{"formula": "Li2IrSn", "sg": "F-43m", "xc": "r2SCAN", "cell volume per atom [Å3/atom]": 15.2}
{"formula": "Tl2Ba2O3", "sg": "R-3m, #166", "xc": "r2SCAN", "cell volume per atom [Å3/atom]": 22.6}
{"formula": "Li4Be3Si2", "sg": "P-6m2, #187", "xc": "r2SCAN", "cell volume per atom [Å3/atom]": 12.4}
{"formula": "Fe2B3", "sg": "P63/mmc", "xc": "r2SCAN", "cell volume per atom [Å3/atom]": 7.7}
{"formula": "Li3(N3)Cl2", "sg": "C2/m, #12", "xc": "r2SCAN", "cell volume per atom [Å3/atom]": 14.5}
{"formula": "NbP3O10", "sg": "P1, #1", "xc": "r2SCAN", "cell volume per atom [Å3/atom]": 15.3}
{"formula": "KPt2Al2", "sg": "I4/mmm", "xc": "r2SCAN+rVV10", "cell volume per atom [Å3/atom]": 19.5}
{"formula": "RbNbWO6", "sg": "Imma", "xc": "r2SCAN+rVV10", "cell volume per atom [Å3/atom]": 15.3}
{"formula": "NaMgHgBi", "sg": "F-43m", "xc": "r2SCAN", "cell volume per atom [Å3/atom]": 24.8}
{"formula": "Rb4BaCaAg2", "sg": "P3m1, #156", "xc": "r2SCAN+rVV10", "cell volume per atom [Å3/atom]": 60.3}
{"formula": "CsAuO", "sg": "I4/mmm, #139", "xc": "r2SCAN+rVV10", "cell volume per atom [Å3/atom]": 26.0, "lab value": "volume = 26.54 Å³/atom (diffraction)"}
{"formula": "V2CS", "sg": "P63/mmc", "xc": "r2SCAN", "cell volume per atom [Å3/atom]": 11.3}
{"formula": "Zr2Te4O11Br2", "sg": "P-1, #2", "xc": "r2SCAN+rVV10", "cell volume per atom [Å3/atom]": 17.4, "lab value": "volume = 17.41 Å³/atom (100 K, diffraction)"}
{"formula": "AcGaO3", "sg": "Imma, #74", "xc": "HSE06", "cell volume per atom [Å3/atom]": 12.2}
{"formula": "LaAlPb", "sg": "I41md", "xc": "r2SCAN", "cell volume per atom [Å3/atom]": 28.2}
{"formula": "InSn2Cl5", "sg": "P21/c, #14", "xc": "r2SCAN", "cell volume per atom [Å3/atom]": 29.2}
{"formula": "Ag2PtO3", "sg": "C2/m, #12", "xc": "HSE06", "cell volume per atom [Å3/atom]": 13.9}
{"formula": "Li2CeCu2Si2", "sg": "R-3m, #166", "xc": "r2SCAN+rVV10", "cell volume per atom [Å3/atom]": 16.2}
{"formula": "Mg2In", "sg": "P-62m", "xc": "r2SCAN", "cell volume per atom [Å3/atom]": 22.6}
{"formula": "YbCu2Ge2", "sg": "I4/mmm, #139", "xc": "r2SCAN", "cell volume per atom [Å3/atom]": 16.8}
{"formula": "Rb4K3NaO4", "sg": "P-43m, #215", "xc": "r2SCAN", "cell volume per atom [Å3/atom]": 22.6}
{"formula": "In3AsTeSe2", "sg": "Pmm2, #25", "xc": "PBE", "cell volume per atom [Å3/atom]": 32.7}
{"formula": "K5Pd2As2", "sg": "Cmcm, #63", "xc": "r2SCAN", "cell volume per atom [Å3/atom]": 29.8}
{"formula": "KSrP", "sg": "Pnma, #62", "xc": "r2SCAN+rVV10", "cell volume per atom [Å3/atom]": 31.3}